DFT results

tetragonal potassium tetrachloroaurate (KAuCl4) (#140) by DFT (LDA) -> E_form -1.06 eV atom⁻¹; vs observed: KAuCl4 (P21/c): formation enthalpy = -609 kJ/mol (isoperibol solution calorimetry)
(11-20) rhombohedral Al2CS surface (#160), 8.6 Å thick film by DFT-PBE -> ionization potential (IP) 4.61 eV
trigonal lanthanum yttrium oxide (LaYO3) (#156), (11-20) slab, 7.6 Å thick film by DFT-PBE -> ionization potential (IP) 4.17 eV
hcp Co (P63/mmc), (0001) surface, 8.0 Å film by LDA (VWN) -> net magnetization 1.68 Bohr magnetons per atom